Computed values

Calculations on the Ga$_{3}$BN$_{2}$P$_{2}$ (11-20) surface in P3m1 (8.3 Å slab) with DFT-HSE06 yield an ionization potential of 5.4 eV.

With DFT-HSE06, we obtain for a neutral V$_\text{Ga}$ center (site 6 of 6) in AlGa$_{6}$Sb$_{7}$ in Cm (42-site supercell, all Δμ = 0 relative to the elemental phases) (remark: doubtful: it includes the strain energy of another functional's geometry) a formation enthalpy of 2.8 eV.

Calculations on MgCuAs in P63mc with PET-OMat-S (machine-learned potential) yield a cell volume per atom of 17 Å3/atom. Experiment gives MgCuAs (P4/nmm) a volume of 16.31 Å³/atom (diffraction).

With DFT (LDA), we obtain for the (010) surface of Cs4RuO4 in C2/m (6.6 Å film) a magnetic moment of 0.2 μ_B/atom.